Benchmark for RhGa3 (P42/mnm)

Formation energy: experiment: -179 kJ/mol, or -0.465 eV per atom (formation enthalpy, by direct synthesis calorimetry); -179.6 kJ/mol, or -0.4654 eV/atom (formation enthalpy, powder, high-temperature direct synthesis calorimetry) | calculated: PBE -0.419 eV/atom; r2SCAN -0.432 eV/atom; PBE+D3 -0.405 eV/atom; PET-OMATPES (a learned potential that was trained on r2SCAN), at its own relaxed structure and not DFT's -0.43 eV/atom; PBE0 -0.604 eV/atom; PET-MAD-S 1.6 (machine-learned potential) -0.432 eV/atom; HSE06+D3 -0.566 eV/atom; HSE06 -0.579 eV/atom; r2SCAN-L -0.382 eV/atom; r2SCAN+D3 -0.426 eV/atom; PBEsol -0.435 eV/atom; optB86b-vdW -0.396 eV/atom; revPBE -0.417 eV/atom; LDA -0.431 eV/atom
Lattice constant a: experiment: 6.481 Å (powder XRD) | calculated: PBEsol 6.462 Å; SCAN 6.444 Å; HSE06 6.483 Å; BEEF-vdW 6.605 Å; r2SCAN-L 6.54 Å; PBE 6.548 Å; r2SCAN 6.482 Å; RPBE 6.598 Å; PBE0 6.481 Å; HSE06+D3 6.423 Å; LDA 6.402 Å; MS2 6.461 Å; B3LYP 6.568 Å; BLYP 6.667 Å
Lattice constant c: experiment: 6.527 Å (powder XRD) | calculated: HSEsol 6.509 Å; revPBE+D3 6.466 Å; PBEsol 6.542 Å; PBE0 6.558 Å; LDA 6.49 Å; PBE+D3 6.536 Å; PBE 6.675 Å; r2SCANh 6.536 Å; r2SCAN-L 6.733 Å; HSE06+D3 6.419 Å; r2SCAN 6.583 Å; r2SCAN0 6.498 Å; HSE06 6.577 Å; vdW-DF2 7.11 Å